Simulation summary

orthorhombic K₂PO₃F in Pnma, no. 62 by HSE06 → calculated largest energy gap near the Fermi level 6.444 eV, calculated HOMO-LUMO gap 6.444 eV
rhombohedral Cu₄SnP₁₀ in R3m, no. 160, oxygen dopant on a phosphorus site (site 1 of 4), 1 in 20 by r²SCAN+rVV10 → calculated largest energy gap near the Fermi level 0.413 eV, calculated HOMO-LUMO gap 0.000 eV
trigonal Ga₄TeSe₂S in P3m1, no. 156 by PBE+D3(BJ) → calculated largest energy gap near the Fermi level 0.588 eV, calculated HOMO-LUMO gap 0.588 eV
monoclinic H₄MnO₂Cl₂ in C2/m, no. 12, bromine dopant on a chlorine site, 1 in 8 by PBEsol+U (remark: not the ground state) → calculated largest energy gap near the Fermi level 4.019 eV, calculated HOMO-LUMO gap 4.019 eV
hexagonal SnC in P6₃mc, no. 186 by HSE03 → calculated largest energy gap near the Fermi level 1.611 eV, calculated HOMO-LUMO gap 1.611 eV
cuprite Cu₂O, nitrogen dopant on an oxygen site, 1 in 8 by WC → calculated largest energy gap near the Fermi level 0.536 eV, calculated HOMO-LUMO gap 0.000 eV [expt.: undoped Cu2O (Pn-3m): band gap = 2.2 eV (direct)]
Ga2InN3 in P3m1, Mg substituting for In, 1 in 4 by PBEsol → calculated largest energy gap near the Fermi level 0.861 eV, calculated HOMO-LUMO gap 0.000 eV
Sb6SSe4Te4, Si substituting for Sb (site 3 of 4) in a sheet, 5.56% Si by HSE06 (remark: doubtful) → calculated largest energy gap near the Fermi level 0.336 eV, calculated HOMO-LUMO gap 0.336 eV
orthorhombic Ti₃SnO₈ in Immm, no. 71, nitrogen dopant on an oxygen site (site 1 of 3), 12.5% N by HSE06 → calculated largest energy gap near the Fermi level 2.037 eV, calculated HOMO-LUMO gap 2.037 eV, total spin moment ms of the cell 1 μB, largest single-site spin moment (m_max) 0.594 μB
HfSn2GeO8 in Imm2, neutral Hf-on-Sn antisite (site 1 of 2), 36-atom cell by PBE → calculated largest energy gap near the Fermi level 1.692 eV, calculated HOMO-LUMO gap 1.692 eV
rhombohedral GaZnAlO₄ in R3m, no. 160, neutral gallium-on-aluminum antisite, 28-atom cell by PBE → calculated largest energy gap near the Fermi level 1.841 eV, calculated HOMO-LUMO gap 1.841 eV
rhombohedral ordered Ga₀.₆Al₀.₄As in R3m, no. 160 by r2SCAN → calculated largest energy gap near the Fermi level 1.061 eV, calculated HOMO-LUMO gap 1.061 eV [expt.: Ga0.6Al0.4As (alloy, F-43m): band gap = 1.92 eV (film, 296 K, band-edge photoluminescence peak energy, composition by AES)]
rhombohedral CdHgSSe in R3m, no. 160, neutral interstitial cadmium, 28-atom cell by revPBE → calculated largest energy gap near the Fermi level 0.538 eV, calculated HOMO-LUMO gap 0.538 eV
4H-SiC by HSE06 → calculated largest energy gap near the Fermi level 3.238 eV, calculated HOMO-LUMO gap 3.238 eV [expt.: band gap = 3.23 eV (4H, approximate)]
monoclinic Sn₄GeSeTe₄ in Cm, no. 8, bismuth dopant on a tin site (site 4 of 4), 1 in 12 by PW91 (remark: doubtful: the k-points may have missed a band edge, or a crossing of bands) → calculated largest energy gap near the Fermi level 0.202 eV
triclinic ordered Al₀.₃₇₅Ga₀.₆₂₅As in P1, no. 1, neutral arsenic vacancy defect (site 5 of 8), 32-atom cell by MS2 → calculated largest energy gap near the Fermi level 0.426 eV, calculated HOMO-LUMO gap 0.000 eV
trigonal ordered MoS₁.₂₅Se₀.₇₅ in P3m1, no. 156, tungsten dopant on a molybdenum site (site 1 of 4), 1 in 12 by HSE06@PBE → calculated largest energy gap near the Fermi level 0.866 eV, calculated HOMO-LUMO gap 0.866 eV
trigonal SnZrS₂Se₂ in P3m1, no. 156 by HSE06 → calculated largest energy gap near the Fermi level 1.292 eV, calculated HOMO-LUMO gap 1.292 eV
Zn4SSeTe2 in Amm2, Cu substituting for Zn (next to 2 Se and 2 Te), 12.5% Cu by PBE → calculated largest energy gap near the Fermi level 0.503 eV, calculated HOMO-LUMO gap 0.000 eV
CuPt-ordered Ga₀.₅Al₀.₅As, neutral arsenic-on-gallium antisite, 28-atom cell by HSE06@PBE → calculated largest energy gap near the Fermi level 0.934 eV, calculated HOMO-LUMO gap 0.934 eV
tetragonal CaZnO₂ in P4̄m2, no. 115, aluminum dopant on a zinc site, 1 in 8 by PBE+D3 → calculated largest energy gap near the Fermi level 1.739 eV, calculated HOMO-LUMO gap 0.000 eV
orthorhombic LiC in Immm, no. 71, nitrogen dopant on a carbon site, 1 in 16 by PBEsol (remark: doubtful: the moment doesn't fit the electron count, so bands are partly filled on this k-mesh) → calculated largest energy gap near the Fermi level 2.808 eV, calculated HOMO-LUMO gap 0.000 eV
beta-Ge₃N₄, neutral interstitial hydrogen, 28-atom cell by PBE → calculated largest energy gap near the Fermi level 1.686 eV, calculated HOMO-LUMO gap 0.000 eV
cubic Mg₃NH₃ in Pm3̄m, no. 221, neutral hydrogen vacancy defect, 56-atom cell by PBE (remark: doubtful: a missing or small moment may come from starting with too little spin, or none) → calculated largest energy gap near the Fermi level 2.149 eV, calculated HOMO-LUMO gap 0.000 eV
orthorhombic HfO₂ in Pbca, no. 61 by HSE06 → calculated largest energy gap near the Fermi level 5.592 eV, calculated HOMO-LUMO gap 5.592 eV [expt.: HfO2 (phase not stated): band gap = 6.0 eV (gate oxide)]
orthorhombic GaAl₂P₃ in Imm2, no. 44, arsenic dopant on a phosphorus site (next to 2 Al and 2 Ga), 1 in 15 by HSE06@PBE → calculated largest energy gap near the Fermi level 2.251 eV, calculated HOMO-LUMO gap 2.251 eV
Zn4S3Se in Pmm2, As substituting for Se, 1 in 4 by mBJ → calculated largest energy gap near the Fermi level 2.252 eV, calculated HOMO-LUMO gap 0.595 eV
gray selenium (Se) by r²SCAN+D3(BJ)-ATM (remark: doubtful: it relaxed to a cell whose proportions differ from the given one's by over 8%) → calculated largest energy gap near the Fermi level 1.162 eV, calculated HOMO-LUMO gap 1.162 eV [expt.: band gap = 1.8 eV (hexagonal selenium, quoted experimental value)]
rhombohedral NaLiTa₂O₆ in R3, no. 146 by PBE → calculated largest energy gap near the Fermi level 3.369 eV, calculated HOMO-LUMO gap 3.369 eV
rhombohedral Mg₆ZnS₇ in R3̄m, no. 166, neutral sulfur vacancy defect (site 3 of 4), 42-atom cell by HSE06+D3(BJ) → calculated largest energy gap near the Fermi level 1.143 eV, calculated HOMO-LUMO gap 1.117 eV
tetragonal ordered Mg₀.₅Zn₀.₅F₂ in P4̄2₁m, no. 113 by PW91 → calculated largest energy gap near the Fermi level 4.702 eV, calculated HOMO-LUMO gap 4.702 eV
Sn2SiGeC4 in P-4m2, In substituting for Sn, 1 in 8 by PBEsol → calculated largest energy gap near the Fermi level 1.044 eV, calculated HOMO-LUMO gap 0.000 eV